[PET-OMAD-S (machine-learned potential)] Ta2NbMoC4 [Cm]: cell volume per atom = 10.8 Å3/atom
[DFT (PBE)] KScZr2O6 [I-42m] (remark: doubtful: it includes the strain energy of another functional's geometry): formation energy from the elements = -3.02 eV atom⁻¹
[DFT (PBEsol)] NiAs-type TiSb, +1% axial strain in the [0001] direction: cell volume per atom = 21.3 Å3/atom [lab value: unstrained TiSb (P63/mmc): volume = 22.91 Å³/atom (diffraction)]
[PET-OMat-S (machine-learned potential)] Na2Cu2SeTe [P4mm] (remark: without LO-TO splitting): highest Γ-point phonon frequency = 172 cm⁻¹